First-principles data

## orthorhombic tridymite (SiO2) in No. 20, (001) biaxial strain, ε∥ = +2%, ε⊥ = 0
GGA-PBEsol results
E(ε) − E(0): 1.631 meV/atom
direction-averaged in-plane stress σip (positive for tension): 1.154 GPa

## Co2PtNiSi4 in No. 6, (010)-plane biaxial strain: +2%
r2SCAN meta-GGA results
calculated energy gap: 0.0 eV

## KY2AgO4 in C2/m, -1.6% biaxial strain in the (010) plane
GGA-PBEsol results
length of lattice vector a: 11.59 Å
length of lattice vector b: 3.464 Å
lattice parameter c: 5.871 Å
mass density: 5.564 g/cm³
mean nearest-neighbor separation: 2.326 Å
shortest Ag nearest-neighbour distance: 2.594 Å

## InGaPAs in No. 160, (0001)-plane biaxial strain: +1.2%
GFN1-xTB (tight binding) results
lowest zone-center optical phonon frequency (negative if imaginary): 37.69 cm^-1

## SrCaRu2O6 in No. 123
GGA-PBE results
density of electronic states g(E) within roughly 0.2 eV on either side of the Fermi level: 0.390 states/eV per atom
spin polarization ratio near the Fermi energy: -14.74 %
highest spin magnetic moment among all atomic sites: 1.093 μ_B

## ordered Cd0.25Zn0.75O in No. 38
WC results
effective mass of electrons: 0.11 mₑ

## fluorite CdF2
DFT-LDA results
atomic volume: 13 Å³/atom
lab value: volume = 13.03 Å³/atom (diffraction)

## ordered Mg0.5Zn0.5O in No. 115, (001) biaxial strain, ε∥ = +2%, ε⊥ = 0
rigid-ion Morse (force field) results
E(ε) − E(0): 7.864 meV/atom
direction-averaged in-plane stress σip (positive for tension): 5.059 GPa

## LiAlSn2O6 in No. 146
SevenNet-l3i5 (machine-learned potential) results
remark: without LO-TO splitting
highest optical phonon frequency at Γ: 671 cm^-1

## IrPtNi6Si8 in Pm, +2.4% biaxial strain in the (001) plane
GGA-PBEsol results
atomic volume: 13 Å³/atom

## ZrTiN in No. 31
GGA-PBE results
density of electronic states g(E) within roughly 0.2 eV on either side of the Fermi level: 0.511 states/eV per atom

## NiSi in No. 198, in the IrSi lattice
GGA-PBEsol results
mean nearest-neighbor separation: 2.366 Å
average distance from the Ni site to its 13 nearest neighbors: 2.706 Å

## α-GaPO4 in No. 152, under an applied pressure of 8 GPa
DFT-LDA results
lowest zone-center optical phonon frequency (negative if imaginary): 53.82 cm^-1
average electronic part of the relative permittivity: 3.033
directionally averaged long-wavelength refractive index: 1.742
optical birefringence (extraordinary minus ordinary): 0.022
lab value: GaPO4 (P3121) at ambient pressure: electronic permittivity = 2.57 (optical); GaPO4 (quartz type, P3121) at ambient pressure: refractive index = 1.603 (at 589 nm)

## ordered Hf0.5Ti0.5O2 in No. 65
GGA-PBEsol results
remark: without LO-TO splitting
highest optical phonon frequency at Γ: 800 cm^-1

## wurtzite InSb in No. 186, +0.75% [0001]/[11-20] shear strain
r2SCAN meta-GGA results
remark: without LO-TO splitting
highest optical phonon frequency at Γ: 176 cm^-1
lab value: unstrained InSb (zincblende, F-43m): highest zone-centre phonon = 179.6 cm⁻¹ (300 K, polarized micro-Raman)

## rutile (TiO2), (100) biaxial strain, ε∥ = +2.4%, ε⊥ = 0
r2SCAN0 results
calculated smallest valence-to-conduction band gap at the same k-point: 4.288 eV
lab value: unstrained TiO2 (rutile, P42/mnm): smallest direct gap = 3.2 eV